## SnPt₃Se₈ (tin platinum selenide), 2D sheet
DFT-HSE06 results
theoretical minimum direct energy gap: 2.021 eV

## WO₃ (tungsten oxide) (Pm-3m), +2.4% uniaxial strain along [111], other dimensions held
DFT-r2SCAN results
theoretical minimum direct energy gap: 1.915 eV
measured: unstrained WO3 (P21/c): smallest direct gap 3.5 eV (direct optical gap, photoelectrochemical)

## BN (P-6m2), +3% uniaxial strain along [11-20]
GW (G₀W₀@PBE) results
theoretical minimum direct energy gap: 5.913 eV
measured: BN (hexagonal (layered), P63/mmc): smallest direct gap 6.42 eV (film, 300 K, photocurrent excitation spectroscopy)

## SrTiO3 (Amm2), on the lattice of BaTiO3
GW (G₀W₀@PBE) results
theoretical minimum direct energy gap: 4.997 eV
measured: unstrained SrTiO3 (cubic perovskite, Pm-3m): smallest direct gap 3.77 eV (single crystal, 300 K, spectroscopic ellipsometry)

## GaTlSSe (P3m1)
GW (G₀W₀@PBE) results
remark: doubtful: the step to a band edge, which was taken from another method's bands, may not hold here
theoretical minimum direct energy gap: 0.434 eV

## CdZnSe2 (P-4m2)
HSE06@PBE results
theoretical minimum direct energy gap: 1.743 eV
measured: CdZnSe2 (alloy, F-43m): band gap 2.1 eV (experimental value quoted from Adachi's 2009 compilation)

## YScGaN₃ (yttrium scandium gallium nitride) (Imm2), on the lattice of YScInN3
DFT (LDA) results
theoretical minimum direct energy gap: 1.460 eV

## GaInPAs (R3m), -2.4% biaxial strain in the (0001) plane
DFT-HSE06 results
theoretical minimum direct energy gap: 0.936 eV

## MgCuP (magnesium copper phosphide) (Pnma), +4.5% shear strain between [100] and [001]
DFT-HSE06 results
theoretical minimum direct energy gap: 1.431 eV

## SnSiO₄ (Cc), -0.5% uniaxial strain along [100]
HSE06@PBE results
theoretical minimum direct energy gap: 4.621 eV

## ZrHf₂O₆ (zirconium hafnium oxide) (C222)
DFT-PBE results
theoretical minimum direct energy gap: 4.613 eV

## AlN (aluminum nitride), 2D sheet
DFT-HSE06 results
theoretical minimum direct energy gap: 4.861 eV